Compound; Symmetry; Case; observed; Method; Result
sodium ditungstate; Cmc21; -; Na2W2O7 (Cmce): volume = 14.36 Å³/atom (diffraction); the RPA on the volume (on PBEsol's orbitals); RPA equilibrium volume 12.56 Å³/atom
Sr2AsF; Pmmn; -; -; DFT-r2SCAN; "shear modulus of elasticity 25 GPa; E-modulus 63 GPa"
H4Mg2Rh; Immm; -; -; DFT-r2SCAN; volume 10.7 Å³/atom
Ni2In-type GaMnPt; -; -; -; DFT-r2SCAN; "shear modulus of elasticity 48 GPa; E-modulus 129 GPa"
Ge4NaPt6; P-6m2; -; -; DFT-r2SCAN; net magnetic moment μ 0.00 Bohr magnetons per atom
HfMn4Zr; P63mc; -; -; DFT-r2SCAN; "shear modulus of elasticity 85 GPa; E-modulus 193 GPa"
Hf2N3Ti; P63/mmc; -; -; DFT-r2SCAN; volume 11.0 Å³/atom
Ag3Te4Zr; P-43m; -; -; derived from r2SCAN and from the RPA on the volume (on r2SCAN's orbitals); decrease in size with the random phase approximation 4.3 %
N2PrU; R-3m; -; -; DFT-r2SCAN; "shear modulus of elasticity 89 GPa; E-modulus 226 GPa"
FeRh6B3; Cmc21; (001) surface; -; DFT-r2SCAN; surface energy γ 2.08 J/m²
AuS2Y; P63/mmc; -; -; DFT-HSE06; volume 26.9 Å³/atom
Ca2Cu12Ni5; R-3m; -; -; DFT-r2SCAN; "density ρ 7.59 g/cc; energy above the convex hull of competing phases 14 meV per atom; cohesive energy (E_coh) 3.96 eV atom⁻¹; density of states at the Fermi level 0.43 per eV per atom"
Co2Mn5; C2/m; -; -; DFT-r2SCAN; "largest site-resolved magnetic moment 3.41 μ_B; magnetization 0.00 T; abs(P(E_F)) 0.00 %"
Pt2Si3; P63/mmc; -; -; DFT-PBEsol; E_f -0.59 eV atom⁻¹
Fe15GaGe4; P4/mmm; -; -; DFT-r2SCAN; "negative of the reaction energy (−ΔE_r) with solid S 1.145 eV per S atom; first-step sulfur uptake by weight of starting material 2.7 %"
CaGeLa2O6; R-3; -; -; r2SCAN+rVV10; E_f -3.18 eV atom⁻¹
CoCrLiO4; C2/c; -; -; r2SCAN+U; E_f -1.82 eV atom⁻¹
B2 FeRh; Pm-3m; -; -; r2SCAN, Reuss's bound at 300 K; bulk modulus in the Reuss approximation at room temperature from the r2SCAN meta-GGA 207.1 GPa
Ba2MnO3; C2/c; -; -; DFT-r2SCAN; "largest site-resolved magnetic moment 3.60 μ_B; magnetization 0.00 T; energy advantage of parallel spin alignment over the best alternative arrangement -182 meV per magnetic atom"
Mn2Si2Y; I4/mmm; double counting: fixed, kelvin: 600; -; r2SCAN+DMFT at 600 K with a fixed double counting, paramagnetic; "DMFT spectral gap in the paramagnetic state 0.0 eV; largest instantaneous local magnetic moment along one axis from DMFT 2.54 μ_B"
AsRb2S3; C2/m; -; -; AFQMC on cohesion (with the RPA's size correction); "atomisation energy per atom calculated with AFQMC 3.21 eV atom⁻¹; correlation share of E_coh 45 %"
Li4RuH5; I4/m; (101) surface; -; DFT-PBEsol; surface energy γ 0.68 J/m²
diamond cubic Si; Fd-3m; -; band gap = 1.11 eV (diamond, 298 K); DFT-HSE06; calculated band gap 1.14 eV
CuF6Hf; C2/m; -; -; r2SCAN+U; calculated band gap 3.05 eV